With a fit to the RPA's screening (on r²SCAN's bands), we obtain for monoclinic Bi₆TiO₈(PO₄)₂ [C2, monoclinic] an inverse screening radius of 1.34 Å⁻¹.

With MPB, on r²SCAN with the gap of HSE06, we obtain for orthorhombic Ba₂ZnSb₂ [Ibam, orthorhombic] (remark: the shortest wavelength that was tried) a short-wavelength limit of anomalous group-velocity dispersion in a waveguide of 1682 nm.

Calculations on the (0001) surface of Sr5V3O12Cl [P63/m] with DFT-r2SCAN (remark: may be polar) yield a surface energy per unit area of 1.1 J/m².

With DFT-r2SCAN, we obtain for cubic V₂WCr [F-43m, cubic] a theoretical density of 10.50 g/cm3, a decomposition energy (negative if stable) of 58 meV per atom, a crystal binding energy relative to isolated atoms of 5.19 eV per atom and a DOS at E_F of 0.97 per eV per atom.

Calculations on monoclinic Fe₆BP [P2₁/m, monoclinic] with DFT-r2SCAN yield a bulk modulus of 177 GPa.

Calculations on Cs2Li2TiO4 [P-1] with DFT-HSE06 yield a computed direct gap E_g^dir of 5.70 eV.

Calculations on monoclinic In₂Si₂O₇ [C2/m, monoclinic] with DFT-r2SCAN yield a cell volume per atom of 12 Å3/atom. Experimentally, it has a volume of 11.89 Å³/atom (300 K, diffraction).

Calculations on AgHg2AlS4 [I-4] (temperature: 300) with DFT-PBEsol yield a κ_L along the c axis at 300 K from the phonon BTE with PBEsol of 0.59 W/(m K).